Calculated properties

monoclinic PdNb2Se6 (C2/m), -1% biaxial strain in the (100) plane / r²SCAN+D3(BJ) / unit cell dimension a: 12.53 angstrom / unit-cell parameter b: 3.347 angstrom / unit-cell parameter c: 10.34 angstrom / crystal density: 6.503 g/cm³ / mean nearest-neighbor separation: 2.523 angstrom / smallest first-neighbour distance of selenium: 2.449 angstrom
cubic Pt6GaSn (Fm-3m), at 12 GPa / DFT (r2SCAN) / unit cell dimension a: 7.824 angstrom / crystal density: 18.84 g/cm³ / mean nearest-neighbor separation: 2.766 angstrom / smallest first-neighbour distance of platinum: 2.766 angstrom / longest Pt bond length in the first coordination shell: 2.766 angstrom / dilatation ΔV/V: -4.475 %
orthorhombic BaSr3O3 (Imm2), -1% biaxial strain in the (001) plane / hybrid DFT (HSE06) / unit cell dimension a: 8.070 angstrom / unit-cell parameter b: 8.150 angstrom / unit-cell parameter c: 11.71 angstrom / crystal density: 3.864 g/cm³ / mean nearest-neighbor separation: 2.436 angstrom / smallest first-neighbour distance of strontium: 2.396 angstrom
tetragonal NbMo2CrN2 (P4mm) / DFT (PBEsol) / unit cell dimension a: 3.033 angstrom / unit-cell parameter c: 7.560 angstrom / crystal density: 8.708 g/cm³ / mean nearest-neighbor separation: 2.074 angstrom / smallest first-neighbour distance of nitrogen: 1.989 angstrom / longest N bond length in the first coordination shell: 2.156 angstrom
rhombohedral IrO3 (R-3c), -2% biaxial strain in the (11-20) plane / DFT (r2SCAN) / unit cell dimension a: 4.765 angstrom / unit-cell parameter c: 12.53 angstrom / crystal density: 9.577 g/cm³ / mean nearest-neighbor separation: 1.906 angstrom / smallest first-neighbour distance of oxygen: 1.902 angstrom / longest O bond length in the first coordination shell: 1.917 angstrom
tetragonal CaNiSn (P4/nmm), +1% uniaxial strain along [001] / DFT (r2SCAN) / unit cell dimension a: 4.440 angstrom / unit-cell parameter c: 6.872 angstrom / crystal density: 5.332 g/cm³ / mean nearest-neighbor separation: 2.746 angstrom / smallest first-neighbour distance of calcium: 3.078 angstrom / longest Ca bond length in the first coordination shell: 3.446 angstrom
C6H8N2O2 (P21/c), at 4.5 GPa / r²SCAN+D3(BJ) / unit cell dimension a: 3.578 angstrom / unit-cell parameter b: 8.579 angstrom / unit-cell parameter c: 8.466 angstrom / crystal density: 1.814 g/cm³ / mean nearest-neighbor separation: 1.159 angstrom / smallest first-neighbour distance of carbon: 1.080 angstrom [experiment: C6H8N2O2 (P21/c): a = 3.997, b = 8.918, c = 8.925 Å (single crystal, 173 K, single-crystal X-ray diffraction, on the paper's own axes)]
monoclinic C2H6Zn (P21/c) / HSE06+D3 / unit cell dimension a: 7.211 angstrom / unit-cell parameter b: 7.391 angstrom / unit-cell parameter c: 7.862 angstrom / crystal density: 1.766 g/cm³ / mean nearest-neighbor separation: 1.187 angstrom / interaxial angle β in the conventional cell: 121.1 °
Ti4CoNi3Si4 (Pm), -4.5% uniaxial strain along [010] / DFT (r2SCAN) / unit cell dimension a: 6.221 angstrom / unit-cell parameter b: 3.478 angstrom / unit-cell parameter c: 7.068 angstrom / crystal density: 5.851 g/cm³ / mean nearest-neighbor separation: 2.354 angstrom / smallest first-neighbour distance of titanium: 2.543 angstrom
orthorhombic AgC2N3 (Pnma), -3% biaxial strain in the (001) plane / DFT (r2SCAN) / unit cell dimension a: 15.56 angstrom / unit-cell parameter b: 3.402 angstrom / unit-cell parameter c: 6.478 angstrom / crystal density: 3.368 g/cm³ / mean nearest-neighbor separation: 1.336 angstrom / smallest first-neighbour distance of silver: 2.054 angstrom [experiment: AgC2N3 (Pnma): a = 16.133, b = 3.612, c = 5.983 Å (diffraction, on the paper's own axes)]
tetragonal ordered Na0.5Li0.5Sn2Cl5 (I422), at 6 GPa / DFT (r2SCAN) / unit cell dimension a: 7.393 angstrom / unit-cell parameter c: 12.68 angstrom / crystal density: 4.118 g/cm³ / mean nearest-neighbor separation: 2.689 angstrom / smallest first-neighbour distance of lithium: 2.898 angstrom / longest Li bond length in the first coordination shell: 2.898 angstrom
monoclinic AsSbSeTe2 (C2), at 1 GPa / DFT (PBEsol) / unit cell dimension a: 10.21 angstrom / unit-cell parameter b: 7.716 angstrom / unit-cell parameter c: 7.155 angstrom / crystal density: 6.493 g/cm³ / mean nearest-neighbor separation: 2.625 angstrom / smallest first-neighbour distance of selenium: 2.429 angstrom
tetragonal HfZrPt2AlBi (I-4), +1% uniaxial strain along [001] / DFT (r2SCAN) / unit cell dimension a: 6.326 angstrom / unit-cell parameter c: 12.79 angstrom / crystal density: 11.63 g/cm³ / mean nearest-neighbor separation: 2.672 angstrom / smallest first-neighbour distance of bismuth: 2.817 angstrom / longest Bi bond length in the first coordination shell: 3.262 angstrom
triclinic Pb5GeO8 (P-1), +1% biaxial strain in the (001) plane / r²SCAN+rVV10 / unit cell dimension a: 5.281 angstrom / unit-cell parameter b: 5.512 angstrom / unit-cell parameter c: 7.938 angstrom / crystal density: 9.130 g/cm³ / mean nearest-neighbor separation: 2.046 angstrom / smallest first-neighbour distance of lead: 2.116 angstrom
Pb5S2Se2Te (C2/m), -2.25% uniaxial strain along [010] / hybrid DFT (HSE06) / unit cell dimension a: 13.76 angstrom / unit-cell parameter b: 6.064 angstrom / unit-cell parameter c: 9.734 angstrom / crystal density: 7.995 g/cm³ / mean nearest-neighbor separation: 2.971 angstrom / smallest first-neighbour distance of sulfur: 2.913 angstrom
chloranil (C6Cl4O2) / r²SCAN+D3(BJ) / unit cell dimension a: 8.515 angstrom / unit-cell parameter b: 5.625 angstrom / unit-cell parameter c: 8.661 angstrom / crystal density: 2.049 g/cm³ / mean nearest-neighbor separation: 1.418 angstrom / interaxial angle β in the conventional cell: 106.1 ° [experiment: a = 8.575, b = 5.69, c = 8.7 Å (single crystal, 100 K, single-crystal X-ray diffraction, on the paper's own axes)]